| Compound | Space group | Case | Theory | Remark | Result | experiment |
|---|---|---|---|---|---|---|
| PbFe5 | Cmmm | - | PET-OMat-S (machine-learned potential) | without LO-TO splitting | maximum zone-center phonon frequency (no LO-TO splitting) 276 cm^-1 | - |
| Cu5AgNi2 | Pmm2 | ε_[100] = -1%, uniaxial | PBEsol | - | average DOS within approximately ±0.2 eV of the Fermi level 0.505 states/eV per atom; energy difference ΔE with respect to the unstrained lattice 0.606 meV atom⁻¹; stress along the uniaxial loading direction (positive for tension) -1.645 GPa | - |
| CoCr3 | Pm-3n | constrained to the Cr3Pd lattice | rSCAN | - | average DOS within approximately ±0.2 eV of the Fermi level 0.840 states/eV per atom; degree of spin polarisation around E_F 30.65 %; maximum site-projected spin moment 1.596 μB | - |
| PdNiYb2Sb2 | P-4m2 | constrained to the Yb2PdPtSb2 lattice | HSE06 | - | average DOS within approximately ±0.2 eV of the Fermi level 0.437 states/eV per atom; degree of spin polarisation around E_F 9.03 %; maximum site-projected spin moment 0.935 μB | - |
| C4Cl4S3 | P-1 | external pressure of 2 GPa | r²SCAN+D3(BJ) | - | volume 18.4 Å³ per atom | C4Cl4S3 (P-1) at ambient pressure: volume = 21.18 Å³/atom (180 K, diffraction) |
| Sc3PdNi2 | P4/mmm | - | PBEsol | - | formation energy -0.63 eV atom⁻¹ | - |
| Cr3MnSe8 | R-3m | - | r²SCAN-L | - | average DOS within approximately ±0.4 eV of the Fermi level 0.489 states/eV per atom; degree of spin polarisation around E_F 62.10 %; maximum site-projected spin moment 3.099 μB | - |
| Sr2AlGaSn2H2 | P3m1 | - | r2SCAN | - | m_e* 0.26 m0 | - |
| VFeSc2O6 | R3 | (0001) biaxial strain, ε = -1.6% | PBEsol | doubtful | volume 10.4 Å³ per atom | - |
| Sn2VS3Te3 | P3m1 | - | HSE12 | - | net magnetization 0.26 μ_B/atom | - |
| CdBe2BaB2O6F2 | P-3 | - | HSE06 | - | volume 10.9 Å³ per atom | - |
| Ni3PdZr2HfSb4 | Pm | constrained to the HfZr2PdNi3As4 lattice | HSE06 | - | calculated band-gap energy 0.00 eV | - |